DFT results

With r2SCAN, we obtain for NbPt2 [Fd-3m] (remark: doubtful: two programs disagree under PBEsol) a bulk modulus B of 260 GPa. With PBEsol, we obtain for RbKHfCl6 [I-4] a bulk modulus B of 11 GPa. Calculations on NbAu2 [P6/mmm] with PBEsol yield a bulk modulus B of 206 GPa. With SevenNet-l3i5 (machine-learned potential), we obtain for IrNi11 [P-62m] a bulk modulus B of 237 GPa. With vdW-DF-C09, we obtain for gamma-MgH2 a bulk modulus B of 48 GPa. As measured, MgH2 (Pbcn) has a bulk modulus of 44 GPa (295 K). With LDA, we obtain for AgAlGeSe4 [I-4] a bulk modulus B of 44 GPa. With PET-OMAD-S (machine-learned potential), we obtain for Li2MoO4 [Fd-3m] a bulk modulus B of 80 GPa. Calculations on Nb2TiSiC4 [P3m1] with MACE-MPA-0 (machine-learned potential) yield a bulk modulus B of 154 GPa. Calculations on CsMg4Bi3 [P4/mmm] with PET-OMat-S (machine-learned potential) yield a bulk modulus B of 19 GPa. Calculations on LaRu2Zn2C [P4/mmm] with HSE12 yield a bulk modulus B of 157 GPa. Calculations on BaRhO6Cl [P312] with r2SCAN yield a bulk modulus B of 104 GPa. With PET-OMAD-S (machine-learned potential), we obtain for Sn3Si4C2Ge5 [R3m] a bulk modulus B of 76 GPa. With MACE-MPA-0 (machine-learned potential), we obtain for Ti4AlC2O [P-6m2] a bulk modulus B of 149 GPa. With PBEsol, we obtain for ScInO3 [R-3] a bulk modulus B of 139 GPa. With PBEsol, we obtain for YPS [Pnma] a bulk modulus B of 96 GPa. With r2SCAN, we obtain for Sc4CoAu2Ga [R-3m] a bulk modulus B of 110 GPa.